When BaZrO3 (cubic perovskite, Pm-3m) is measured, the band gap is 4.8 eV (powder, UV-visible spectroscopy).
Q: What does LDA give for BaZrO3 (I4/mcm)?
A: The calculated energy band gap is 3.12 eV.